formula	space group	case	method	remark	result	experiment
rutile O₂Sn	P4₂/mnm	-	DFT-PBEsol	-	volume 12 Å³ per atom	volume 11.92 Å³/atom (diffraction)
Ru6CoAl	Pm-3	-	PBEsol+DMFT	-	largest long-lived d-shell local moment in the paramagnetic state 0.734 Bohr magnetons; maximum instantaneous local moment of a d shell 1.628 Bohr magnetons; quasiparticle mass enhancement 1/Z 1.498	-
HfPd₈Pt₄Zr₃	I4/mmm	-	DFT-PBEsol	-	calculated energy gap 0.0 eV	-
GaSb	Pa3̄	-	r²SCAN+D3(BJ)	-	density of states N(E) averaged over approximately EF ± 0.4 eV 0.135 states/eV per atom	-
LaO₆Sr₂Ta	R3̄	-	DFT (r2SCAN)	-	absorption edge at α = 10 μm⁻¹ 4.938 eV; R(589 nm) 12.51 %; RI at 589 nm 2.094; optical extinction coefficient at a wavelength of 589 nm 0.000; RI at 193 nm 2.304; optical extinction coefficient at a wavelength of 193 nm 1.151	-
Ta₂W₃	R3̄m	-1.5% [0001] uniaxial strain	DFT (r2SCAN)	-	average strain perpendicular to the loading direction 0.554 %	-
RbMnCl3	Pm-3m	-	revTPSS	-	magnetic moment per atom 0.0 Bohr magnetons per atom	-
FeNi₂	P2/m	-	MACE-MPA-0 (machine-learned potential)	without LO-TO splitting	highest phonon wavenumber at q = 0 (without LO–TO splitting) 255 cm^-1	-
C₆Ge₅Si₃	Cm	under biaxial strain of +2% in the (001) plane	DFT (r2SCAN)	-	longest Ge bond length in the first coordination shell 2.087 Å; strain perpendicular to the (001) plane -1.372 %	-
Co3Pt2	P-3m1	-1.5% biaxial strain in the (0001) plane	DFT-PBEsol	-	lattice constant a 2.592 Å; c lattice constant 21.36 Å; theoretical density 15.15 g/cm^3; mean nearest-neighbor separation 2.491 Å; min. Pt–1NN distance 2.592 Å; longest Pt bond length in the first coordination shell 2.899 Å	-
AlCuF₆	P3̄	-	SevenNet-l3i5 (machine-learned potential)	-	formation enthalpy -2.5 eV per atom	-
Ba2I3Br	P-3m1	-	DFT (LDA)	-	calculated direct band gap 1.995 eV	-
BiCuFe	P4/nmm	-	PET-OMat-S (machine-learned potential)	-	Voigt–Reuss–Hill shear modulus 26.72 GPa; Young's modulus (Voigt–Reuss–Hill average) 71.08 GPa; C11 112.8 GPa; C12 82.00 GPa; C13 53.67 GPa; C33 68.11 GPa	-
C₃₀H₁₈	C2/c	under an applied pressure of 4 GPa	rVV10	-	hole effective mass (harmonic mean over directions) 1.108 m_0	-
C4F4S3	P-1	-	rVV10	-	Voigt–Reuss–Hill shear modulus 4.22 GPa; Young's modulus (Voigt–Reuss–Hill average) 11.33 GPa; VRH Poisson's ratio 0.342	-
Mn	P63/mmc	at 10 GPa, started as P63/mmc	DFT-PBEsol	-	volume 10 Å³ per atom	Mn (I-43m) at ambient pressure: volume 12.20 Å³/atom (diffraction)